Calculated properties

We ran PBEsol on zinc telluride and found that its lattice parameter a is 6.068 Å, its ρ is 5.736 g/cc, its average distance from each atom to its closest neighbor is 2.628 Å and its mean separation ⟨d⟩ between tellurium and its 4 closest neighbors is 2.628 Å. Experimentally, it has a = 6.08 Å (zincblende (B3)) and a density of 5.64 g/cm³ (300 K).
We ran PBEsol on Hf3C2N [Immm] and found that its lattice parameter a is 3.238 Å, its b-axis lattice constant is 4.567 Å, its lattice parameter c is 9.711 Å, its ρ is 13.27 g/cc, its average distance from each atom to its closest neighbor is 2.281 Å and its shortest interatomic distance is 2.279 Å.
When TaInSe2 [P-6m2] is calculated with PBEsol, the lattice parameter a is 3.389 Å, the lattice parameter c is 9.220 Å, the ρ is 8.215 g/cc, the average distance from each atom to its closest neighbor is 2.664 Å and the shortest interatomic distance is 2.572 Å.
When rock-salt tin telluride is calculated with PBEsol, the lattice parameter a is 6.289 Å. In the lab, it shows a = 6.318 Å.
When K2BiSbO6 [P4/mmm] is calculated with PBE, the lattice parameter a is 4.168 Å, the lattice parameter c is 8.367 Å, the ρ is 5.769 g/cc, the average distance from each atom to its closest neighbor is 2.216 Å and the mean separation ⟨d⟩ between bismuth and its 6 closest neighbors is 2.127 Å.
We ran PBE on TiTaSi4 [Amm2] and found that its lattice parameter a is 3.591 Å, its b-axis lattice constant is 3.555 Å, its lattice parameter c is 13.79 Å, its ρ is 6.433 g/cc, its average distance from each atom to its closest neighbor is 2.519 Å and its shortest interatomic distance is 2.421 Å.
When ordered Bi2Se2.5Te0.5 [C2/m] is calculated with PBE+D3(BJ), the lattice parameter a is 19.27 Å, the b-axis lattice constant is 4.185 Å, the lattice parameter c is 7.245 Å, the ρ is 7.782 g/cc, the average distance from each atom to its closest neighbor is 2.920 Å and the ∠(a, c) of the conventional cell is 97.21 degrees.
We ran PBE on InGa5N6 [Cm] and found that its lattice parameter a is 12.10 Å, its b-axis lattice constant is 3.273 Å and its lattice parameter c is 7.812 Å.
We ran r2SCAN on the point defect In_Sn (site 3 of 4) in SnGeSi [Pmm2] (dopant: In, 12.5%) and found that its lattice parameter a is 4.063 Å, its b-axis lattice constant is 4.176 Å, its lattice parameter c is 18.03 Å, its mean distance between the dopant and its 4 nearest neighbours is 2.701 Å and its relative variation of the volume per atom is -0.174 %.
We ran PBE on ordered Al0.75In0.25 [I4/mmm] and found that its lattice parameter a is 4.159 Å and its lattice parameter c is 8.943 Å.
We ran PBE+D3(BJ) on Mg substituting for In in InGaS2 [P-6m2] (1 in 8) and found that its lattice parameter a is 3.746 Å, its lattice parameter c is 15.46 Å, its mean distance between the dopant and its 4 nearest neighbours is 2.520 Å and its relative variation of the volume per atom is -1.185 %.
When WSTe [P3m1] is calculated with PBE+D3(BJ), the lattice parameter a is 3.320 Å and the lattice parameter c is 25.89 Å.
We ran PBE on a 2D slab of ordered Mg0.5Hg0.5Br2 and found that its lattice parameter a is 3.988 Å, its b-axis lattice constant is 6.991 Å, its average distance from each atom to its closest neighbor is 2.742 Å, its vertical height h between the lowest and highest atoms is 3.143 Å and its mean separation ⟨d⟩ between magnesium and its 6 closest neighbors is 2.724 Å.
When MgCd4ZnSe6 [Pm] is calculated with LDA, the lattice parameter a is 7.253 Å, the b-axis lattice constant is 4.184 Å, the lattice parameter c is 10.28 Å, the ρ is 5.396 g/cc, the average distance from each atom to its closest neighbor is 2.528 Å and the ∠(a, c) of the conventional cell is 90.10 degrees.
When the point defect C_N (site 1 of 2) in β-silicon nitride (1 out of 24) is calculated with PBEsol, the lattice parameter a is 7.670 Å, the lattice parameter c is 2.906 Å, the mean distance between the dopant and its 3 nearest neighbours is 1.810 Å and the relative variation of the volume per atom is 0.952 %.
When the point defect Ga_In in CaIn2 [P6_3/mmc] (6.25% Ga-doped, under -2.4% (0001) epitaxial strain) is calculated with PBEsol, the lattice parameter a is 4.742 Å, the lattice parameter c is 7.674 Å, the mean distance between the dopant and its 7 nearest neighbours is 2.933 Å and the relative variation of the volume per atom is -0.656 %.